According to DFT (PBEsol), a (101)-oriented film of dicobalt boride (film thickness ~8 Å) has a computed band-gap energy of 0.00 eV. At the PBE+D3(BJ) level, ordered GaTe₀.₅Se₀.₅ [P3m1] shows a computed band-gap energy of 0.34 eV. When GaTe0.5Se0.5 (alloy, monoclinic, C2/m) is measured, the band gap is 1.8 eV (nanostructure, photoluminescence). According to HSE06@PBE, a nanosheet of ordered In₀.₅Ga₀.₅S [R3m] (3-layer) has a computed band-gap energy of 1.91 eV. According to HSE06@PBE, a (0 1 0) slab of orthorhombic calcium chloride [Pnnm] (16.2 Å thick film) has a computed band-gap energy of 6.84 eV. Experiment gives bulk CaCl2 (Pnnm) a band gap of 10.5 eV (single crystal, XPS and quantum yield). At the PBEsol+D3(BJ) level, a (1 1 0) slab of chalcopyrite magnesium silicon arsenide (10.5 Å thick film) shows a computed band-gap energy of 0.90 eV. In experiments on bulk MgSiAs2 (I-42d), the band gap is 1.83 eV. According to HSE06@PBE, a (10-10) slab of wurtzite aluminum phosphide (6.7 Å thick film) has a computed band-gap energy of 2.67 eV. In the lab, bulk AlP (F-43m) shows a band gap of 2.5 eV (300 K). According to r2SCAN meta-GGA, a (1 0 1) slab of dimanganese boride [I4/mcm] (6.4 Å thick film) (remark: doubtful) has a computed band-gap energy of 0.00 eV. Measurements on bulk Mn2B (phase not stated) find a band gap of 0 eV (a metal, no gap). According to WC, the (100) surface of GeSiO4 [Cmmm] (12.3 Å film) has a computed band-gap energy of 2.78 eV. At the DFT (PBEsol) level, alpha-cristobalite germanium dioxide [P4₁2₁2] shows a computed band-gap energy of 3.21 eV. Experimentally, GeO2 (rutile, P42/mnm) has a band gap of 4.68 eV. According to DFT (PBE), a (1 1 1) slab of antifluorite sodium oxide (12.8 Å thick film) has a computed band-gap energy of 1.73 eV. According to HSE06 hybrid DFT, ordered SnS₀.₅Te₀.₅ [Cm] (remark: doubtful: the step to a band edge, which was taken from another method's bands, may not hold here) has a computed band-gap energy of 0.00 eV. According to HSE06@PBE, a (1 0 0) slab of ferroelectric orthorhombic zirconia (10.5 Å thick film) has a computed band-gap energy of 5.47 eV. Measurements on bulk ZrO2 (phase not stated) find a band gap of 5.8 eV. According to DFT (PBEsol), a (10-10) slab of TiNbAlC [P-3m1] (13.3 Å thick film) has a computed band-gap energy of 0.00 eV. At the HSE06 hybrid DFT level, ScInGa2B4N8 [C2] shows a computed band-gap energy of 3.69 eV. According to PBE0@PBE, a nanosheet of Zr₃S₄Se₂ [C2/m] (1 ML) has a computed band-gap energy of 2.26 eV. At the PBE+D3(BJ)+SOC level, MgCdGe₂As₄ [I-4] (remark: doubtful: the gap is so narrow that the bands may be crossed or inverted) shows a computed band-gap energy of 0.04 eV. According to HSE06 hybrid DFT, rhombohedral phosphorus has a computed band-gap energy of 0.00 eV. In the lab, P (black phosphorus, Cmce) shows a band gap of 0.3 eV (direct). At the rSCAN level, a (0 0 1) slab of rock salt lithium fluoride (4.0 Å thick film) shows a computed band-gap energy of 7.69 eV. Experiment gives bulk LiF (Fm-3m) a band gap of 13.6 eV (direct, at zone centre). According to DFT (PBEsol), a (11-20) slab of ordered MgS₀.₅Se₀.₅ [P3m1] (6.2 Å thick film) has a computed band-gap energy of 2.90 eV. According to HSE06@PBE, 4H-tin disulfide has a computed band-gap energy of 1.91 eV. In the lab, SnS2 (P63mc) shows a band gap of 2.22 eV (4-layer polytype, optical absorption). At the r²SCANh level, Mg2Zn2HF7 [Cm] shows a computed band-gap energy of 6.33 eV. According to HSE06@PBE, the (100) surface of AgLiS [Cmcm] (9.0 Å film) (remark: doubtful: the step to a band edge, which was taken from another method's bands, may not hold here) has a computed band-gap energy of 2.98 eV. According to r2SCAN meta-GGA, rock salt cadmium oxide (remark: doubtful: the gap is so narrow that the bands may be crossed or inverted) has a computed band-gap energy of 0.10 eV. Experiment gives CdO (Fm-3m) an optical gap of 2.5 eV. At the PBE0@PBE level, a (11-20) slab of ordered Cd₀.₅Zn₀.₅Te [P3m1] (8.8 Å thick film) shows a computed band-gap energy of 3.19 eV. According to HSE06 hybrid DFT, TeO2 [P43212] has a computed band-gap energy of 4.06 eV. When it is measured, the band gap is 3.58 eV (powder, 295 K, diffuse reflectance). According to PBE0, fluorite-type barium fluoride has a computed band-gap energy of 9.67 eV. In the lab, it shows a band gap of 10.6 eV. According to DFT (PBE), the (001) surface of MnNi2Ge2 [Cmcm] (9.6 Å film) (remark: doubtful) has a computed band-gap energy of 0.00 eV. At the DFT (PBEsol) level, a (1 1 1) slab of L12 MnNi₃ (4.0 Å thick film) shows a computed band-gap energy of 0.00 eV. When bulk MnNi3 (ordered fcc, Pm-3m) is measured, the band gap is 0 eV (metallic, no gap). According to DFT (PBEsol), a (11-20) slab of cadmium tin phosphide [P3m1] (8.3 Å thick film) has a computed band-gap energy of 0.64 eV. When bulk CdSnP2 (chalcopyrite, I-42d) is measured, the band gap is 1.16 eV. According to revPBE, a (1 1 0) slab of galena (lead sulfide) (4.2 Å thick film) has a computed band-gap energy of 1.86 eV. In experiments on bulk PbS (NaCl type, Fm-3m), the band gap is 0.42 eV (300 K, direct). At the HSE06@PBE level, Y2AsPO8 [I-4m2] shows a computed band-gap energy of 6.31 eV. At the optB88-vdW level, a (11-20) slab of ordered ZnS₀.₅Se₀.₅ [R3m] (7.9 Å thick film) shows a computed band-gap energy of 1.99 eV.